perovskite strontium stannate (Pnma, no. 62)
functional: GLLB-SC
calculated energy gap: 4.02 eV
observed: optical gap = 4.06 eV (perovskite)

BiSbAs2O10 (P-1)
functional: LAK
remark: doubtful: it includes the strain energy of another functional's geometry
formation energy per atom: -1.28 eV atom⁻¹

FeCoPdNi (Pmmm, no. 47), under uniaxial strain of -1% in the [100] direction
functional: EAM (force field)
mean atomic volume: 12.3 Å³ per atom

InGa5P3Sb3 (Cm), on the lattice of InGa5As3Sb3
functional: PBEsol
calculated energy gap: 0.00 eV

Ti₃SeS₂ (Cm, no. 8), under uniaxial strain of -0.8% in the [100] direction
functional: PBEsol
calculated energy gap: 0.00 eV

LuCo₃B₂ (P6/mmm, no. 191)
functional: PBE
D(E) averaged from about 0.2 eV below to about 0.2 eV above EF: 0.540 states/eV per atom

magnesium silicide (Fm3̄m, no. 225)
functional: optB88-vdW
mean atomic volume: 21.7 Å³ per atom
observed: volume = 21.22 Å³/atom (diffraction)

MgZnO₂ (Pmc2₁, no. 26), under uniaxial strain of +2% in the [100] direction
functional: PBEsol
frequency of the lowest Γ-point optical mode (negative values denote imaginary frequencies): 99.48 cm⁻¹
ε∞ (isotropic average): 3.781
direction-averaged n(0): 1.944

CoAgB₂ (Amm2, no. 38)
functional: PBEsol
calculated energy gap: 0.00 eV

anatase-type zirconium dioxide (I4₁/amd, no. 141)
functional: RPBE
remark: doubtful: it includes the strain energy of another functional's geometry
total-energy difference E − E_P42/nmc: -81.00 meV atom⁻¹

wurtzite gallium(III) phosphide (P6₃mc, no. 186), under uniaxial strain of -2.4% in the [0001] direction
functional: r2SCAN
E_strained − E_unstrained: 7.189 meV atom⁻¹
uniaxial tensile stress (negative in compression): -4.613 GPa

LuAl₃O₆ (R3, no. 146), under uniaxial strain of -1.6% in the [11̄00] direction
functional: r2SCAN
electron band mass: 0.40 m_0